| crystal | space group | theory | atomic volume [Å3/atom] | expt. |
|---|---|---|---|---|
| CaCuZn3 | No. 63 | DFT-r2SCAN | 17.2 | - |
| C2O2N2Br2 | No. 19 | r²SCAN+rVV10 | 17.9 | volume = 18.27 Å³/atom (90 K, diffraction) |
| BaZr2F11 | Ibam | DFT-r2SCAN | 17.9 | - |
| K2TlCeS4 | No. 10 | r²SCAN+rVV10 | 26.6 | - |